First-principles data

Sb2Se2Te [R-3m] / HSE06 / calculated VBM–CBM gap: 0.42 eV
Ge4PbC3 [P3m1], on the lattice of Ge4SnC3 / PBEsol / calculated VBM–CBM gap: 0.00 eV
Ni4TiGeO8 [F-43m], +2.25% biaxial strain in the (111) plane, other dimensions held / PBE / calculated VBM–CBM gap: 0.89 eV
AgBiNCl [R3m], at 1.5 GPa / rev-vdW-DF2 / calculated VBM–CBM gap: 0.71 eV
titanium(IV) oxide-II, -1.5% uniaxial strain along [001], other dimensions held / r²SCAN0 / calculated VBM–CBM gap: 5.39 eV; vs experimental value: TiO2 (Pbcn): optical gap 3.18 eV (nanostructure, roughly, taken as an indirect gap, at an unstated temperature, by EELS and diffuse reflectance, on a nanocrystalline powder)
Hf4C3N [R-3m], +2.4% biaxial strain in the (11-20) plane / PBE / calculated VBM–CBM gap: 0.00 eV
YPb₂TaO₆ [Amm2] / PBE0 / calculated VBM–CBM gap: 4.57 eV
ZrSSe [C2/m], on the lattice of SnSSe / r²SCAN+rVV10 / calculated VBM–CBM gap: 0.83 eV; vs experimental value: ZrSSe (P-3m1): band gap 1.46 eV (single crystal, n-type, approximate)
GeSc2Se2Te2 [R3m] / HSE06 / calculated VBM–CBM gap: 0.00 eV
CuPt-ordered In₀.₅Ga₀.₅Sb, -2.4% uniaxial strain along [0001] / PBE / calculated VBM–CBM gap: 0.00 eV; vs experimental value: unstrained In0.5Ga0.5Sb (alloy, F-43m): band gap 0.43 eV
TlGaSeTe [C2], +3.38% shear strain between [100] and [010] / PBE0@PBE (remark: doubtful: the k-points may have missed a band edge, or a crossing of bands) / calculated VBM–CBM gap: 1.23 eV
CuAu-ordered In₀.₅Ga₀.₅P, +2% biaxial strain in the (001) plane / HSE06@PBE / calculated VBM–CBM gap: 1.34 eV; vs experimental value: unstrained In0.5Ga0.5P (phase not stated): band gap 1.8 eV
ordered InTe₀.₅Se₀.₅, 2D slab / PBE / calculated VBM–CBM gap: 1.13 eV
zinc(II) sulfate (ZnSO₄) [F-43m], at 1.5 GPa / HSE06@PBE / calculated VBM–CBM gap: 6.66 eV
InS, sheet, on the lattice of InSe / PBEsol / calculated VBM–CBM gap: 1.25 eV
AgCu₅Pb₂ [Amm2], on the lattice of AgCu5Sn2 / PBE / calculated VBM–CBM gap: 0.00 eV
high quartz (silicon(IV) oxide) / PBE+D2 / calculated VBM–CBM gap: 5.57 eV; vs experimental value: SiO2 (α-quartz, P3121): band gap 8.9 eV
Ge6SSe2Te3 [C2], -0.5% biaxial strain in the (001) plane / HSE06@PBE (remark: doubtful: the step to a band edge, which was taken from another method's bands, may not hold here) / calculated VBM–CBM gap: 0.55 eV
ordered Mg₀.₅Hg₀.₅S₅ [C2/m] / PBE+D3(BJ) / calculated VBM–CBM gap: 0.17 eV
SnSi₅C₆ [Cm], -3.6% biaxial strain in the (001) plane, other dimensions held / HSE06 / calculated VBM–CBM gap: 2.68 eV
cubic strontium titanium trioxide / GW (G0W0 from PBE) / calculated VBM–CBM gap: 3.36 eV; vs experimental value: band gap 3.2 eV (bulk)
BaCa₂PAs [P4mm], +1.6% biaxial strain in the (100) plane / PBE+D3 / calculated VBM–CBM gap: 1.58 eV
lithium nitrate (LiNO₃) [R-3c] / HSE06@PBE / calculated VBM–CBM gap: 5.21 eV
TaW₃S₇Se [P3m1], +3% biaxial strain in the (0001) plane / revTPSS / calculated VBM–CBM gap: 0.00 eV
ordered Ga₀.₇₅Al₀.₂₅Sb [Amm2], -1% uniaxial strain along [010] / PBE0@PBE / calculated VBM–CBM gap: 1.63 eV
Nb₃Cr₂N₅ [C2/m], +3.6% biaxial strain in the (100) plane / r²SCAN / calculated VBM–CBM gap: 0.00 eV
Nb2O5 [Pmm2] / SCAN / calculated VBM–CBM gap: 1.77 eV; vs experimental value: Nb2O5 (amorphous): band gap 3.4 eV
ordered In₀.₂Ga₀.₈P [I-4] / GW (G0W0 from PBE) / calculated VBM–CBM gap: 2.07 eV
magnesium aluminium oxide (MgAl₂O₄) [Imma], -1.2% biaxial strain in the (010) plane / PBE / calculated VBM–CBM gap: 4.67 eV
SnS2 [Fd-3m], +1% biaxial strain in the (001) plane, other dimensions held / PBE / calculated VBM–CBM gap: 1.19 eV; vs experimental value: unstrained SnS2 (CdI2 type, P-3m1): band gap 2.21 eV (indirect, optical absorption)
Ca₂SnGeF₈ [P4mm], on the lattice of Sr2SnGeF8 / MS2 / calculated VBM–CBM gap: 4.09 eV
zinc germanium dinitride (ZnGeN₂) [R-3m] / LDA / calculated VBM–CBM gap: 0.75 eV; vs experimental value: ZnGeN2 (orthorhombic, Pna21): band gap 3.3 eV (direct)